Simulation summary

compound	system	method	remark	result	measured
Ge-doped t-ZrO2 (P42/nmc, 3.12% Ge on cation sites)	stress-free, one quasi-random Zr31GeO64 cell	HSE06 on r2SCAN+rVV10 geometries	not checked against measurements	calculated bandgap (counting any defect levels) 5.7 eV	-
a (001) superlattice of rutile TiO2 and SnO2	3 and 3 cation planes in turn, stress-free, space group Amm2	HSE06 on r2SCAN+rVV10 geometries	not checked against measurements	calculated bandgap 3.6 eV	-
monoclinic P21/c HfO2 with 12.5% cation-site Y doping and 3.12% of O sites vacant for charge compensation	stress-free, one quasi-random Hf28Y4O62 cell	DFT (r2SCAN)	not checked against measurements	calculated bandgap (counting any defect levels) 4.2 eV	-
cation-deficient rocksalt AlN with 12.5% Si and 4.17% compensating vacancies on the cation sublattice	stress-free, one quasi-random Al40Si6N48 cell	DFT (PBEsol)	the same calculation in HSE06 missed its lab check	calculated bandgap (counting any defect levels) 3.9 eV	-
Ti-substituted Pbca HfO2 (antipolar orthorhombic), Ti/(all cations) = 6.25%	clamped to the polar phase's (111) plane at +2% biaxial strain, in its own lowest orientation, one quasi-random Hf30Ti2O64 cell	DFT (LDA)	not checked against measurements	calculated bandgap (counting any defect levels) 2.9 eV	-
antipolar orthorhombic (Pbca) HfO2 with Al on 6.25% of the cation sites, Si on 3.12% of the cation sites and compensating vacancies on 1.56% of the O sites	stress-free, one quasi-random Hf29Al2SiO63 cell	r2SCAN+rVV10	not checked against measurements	calculated bandgap (counting any defect levels) 4.5 eV	-
beta-SiB3	-	r2SCAN+rVV10//rev-vdW-DF2	on a k-mesh that can miss the band edges	calculated bandgap 1.6 eV	band gap 2.0 eV (diffuse reflectance)
GaN (wurtzite), Zn content 12.5% and Mo content 4.17% of cation sites	stress-free, one quasi-random Ga40Zn6Mo2N48 cell	DFT (PBEsol)	the same calculation in HSE06 missed its lab check	calculated bandgap (counting any defect levels) 0.5 eV	-
3-layer stack of GaSe in AbbA BaaB AbbA stacking	sites lettered from the bottom, anions in capitals	HSE06 on r2SCAN+rVV10 geometries	not checked against measurements	calculated bandgap 2.3 eV	-
wurtzite GaN with Sc on 50% of the cation sites, with the dopants filling whole columns along c	stress-free, Ga24Sc24N48 cell, uniform polarization reversal through the layered hexagonal structure	HSE06 on r2SCAN+rVV10 geometries	-	calculated bandgap (at the transition state) 2.5 eV	-
scandium and niobium co-doped HfO2, antipolar orthorhombic phase (Pbca), at 12.5% and 12.5% of cation sites, respectively	stress-free, one quasi-random Hf24Sc4Nb4O64 cell	HSE06 on r2SCAN+rVV10 geometries	not checked against measurements	calculated bandgap (counting any defect levels) 4.5 eV	-
Ce-doped t-Hf0.5Zr0.5O2 (P42/nmc, 6.25% Ce on cation sites)	clamped to the polar phase's (111) plane at +2% biaxial strain, in its own lowest orientation, one quasi-random Hf15Zr15Ce2O64 cell	DFT (r2SCAN)	not checked against measurements; the tetragonal cell is distorted, and is tetragonal only on average	calculated bandgap (counting any defect levels) 2.4 eV	-
zinc blende GaN with Mg on 8.33% of the cation sites and Zr on 8.33% of the cation sites	stress-free, one quasi-random Ga40Mg4Zr4N48 cell	r2SCAN+rVV10	the same calculation in HSE06 missed its lab check	calculated bandgap (counting any defect levels) 2.1 eV	-
tetragonal (P42/nmc) HfO2 with Ca on 3.12% of the cation sites, compensating vacancies on 1.56% of the O sites and uncompensated vacancies on 1.56% of the O sites	stress-free, one quasi-random Hf31CaO62 cell	r2SCAN+rVV10	not checked against measurements; the tetragonal cell is distorted, and is tetragonal only on average	calculated bandgap (counting any defect levels) 1.7 eV	-
zinc blende GaN with Hf on 18.8% of the cation sites and compensating vacancies on 6.25% of the cation sites	stress-free, one quasi-random Ga36Hf9N48 cell	HSE06 on r2SCAN+rVV10 geometries	this method missed its lab check	calculated bandgap (counting any defect levels) 2.2 eV	-
two-dimensional NbOBr2 monolayer with the NbOI2-type lattice	at +4% strain along the metal-oxygen chain axis with the other axis held, relaxed from a polar start	HSE06 on r2SCAN+rVV10 geometries	not checked against measurements	calculated bandgap 2.2 eV	-